vdW-DF3-opt1 gives Al<sub>5</sub>HfNi<sub>2</sub> (#139) (biaxially strained by -3% in the (001) plane) a mean atomic volume of 13.8 Å³ per atom.

DFT (r2SCAN) gives ordered In<sub>0.5</sub>Ga<sub>0.5</sub>S (#156) (remark: doubtful: it includes the strain energy of another functional's geometry) a formation energy of -0.73 eV per atom.

DFT-PBEsol gives MnNi6Mg (P-6m2) an average DOS within approximately ±0.2 eV of the Fermi level of 1.043 states/eV per atom, a spin polarization P close to the Fermi level of -36.56 % and a maximum local spin moment of 3.049 μ_B.

PET-MAD-S 1.6 (machine-learned potential) predicts that Al<sub>3</sub>PtTaTi (#187) has an E − E(P63mc ordering) of 3.213 meV/atom.

SOGGA11 predicts that BiTaTi<sub>2</sub>Zr<sub>4</sub> (#38) has an average DOS within approximately ±0.2 eV of the Fermi level of 1.201 states/eV per atom.

DFT-PBEsol gives Au<sub>2</sub>CoInPd (#156) (-1% uniaxial strain parallel to [0001]) an average DOS within approximately ±0.4 eV of the Fermi level of 0.937 states/eV per atom, a maximum local spin moment of 1.876 μ_B, a ΔE vs. the undeformed cell of 0.990 meV/atom and a uniaxial stress (tension positive) of -1.775 GPa.

r²SCAN+D4 gives As<sub>2</sub>Ga<sub>3</sub>N (#44) an average DOS within approximately ±0.2 eV of the Fermi level of 0.020 states/eV per atom.

DFT (r2SCAN) predicts that SrMgYTaO6 (F-43m) (remark: doubtful: two programs disagree under PBEsol) has a conduction-band effective mass of 0.93 m₀.

DFT (LDA) gives PbGe3 (P-4m2) (on the lattice of SnGe3) a lowest zone-centre optic mode frequency (negative when imaginary) of 32.56 cm^-1.

DFT (r2SCAN) gives F<sub>5</sub>Na (#141) an onset energy of strong light absorption (abs. coeff. 10/μm) of 1.309 eV, a reflectivity at 589 nm of 62.59 %, a refractive index at 589 nm of 1.450, an optical extinction coefficient at a wavelength of 589 nm of 3.082, a refractive index at 193 nm of 0.831 and an optical extinction coefficient at a wavelength of 193 nm of 0.073.

DFT-PBEsol gives orthorhombic C<sub>2</sub>Cr<sub>3</sub> (under 1.5 GPa) a mean atomic volume of 8.5 Å³ per atom. When C2Cr3 (Pnma) at ambient pressure is measured, the volume is 8.98 Å³/atom (diffraction).

hybrid DFT (HSE06) predicts that Ag<sub>2</sub>AuNi<sub>3</sub>Pd<sub>3</sub>Sn<sub>6</sub> (#146) (under biaxial strain of +2% in the (10-10) plane, other dimensions fixed) has a computed band gap of 0.00 eV.

hybrid DFT (HSE06) predicts that BiS<sub>4</sub>Tl<sub>2</sub>Y (#10) has a mean atomic volume of 26.8 Å³ per atom.

DFT (r2SCAN) predicts that PdPtSi (#38) (+3% uniaxial strain parallel to [100]) has a longest Pt–neighbour distance in the first coordination sphere of 2.935 Å and an average Poisson strain of -1.126 %.

PET-MAD-S 1.6 (machine-learned potential) gives CdLa<sub>6</sub>SiZn<sub>4</sub> (#65) an arithmetic mean of the Voigt and Reuss shear moduli of 11.82 GPa, a Young's modulus (Voigt–Reuss–Hill average) of 32.84 GPa, a Hill-averaged Poisson ratio of 0.389, a polycrystalline P-wave velocity of 3.185 km s⁻¹, a v<sub>t</sub> (polycrystal) of 1.358 km s⁻¹ and a θ<sub>D</sub>^el of 153.0 K.

DFT-PBEsol gives Bi<sub>2</sub>S<sub>2</sub>Se (#58) an a-axis length of 5.536 Å, a b of 13.05 Å, a cell parameter along the c axis of 4.069 Å, a D<sub>calc</sub> of 6.341 g/cc and a mean nearest-neighbour distance of 2.812 Å.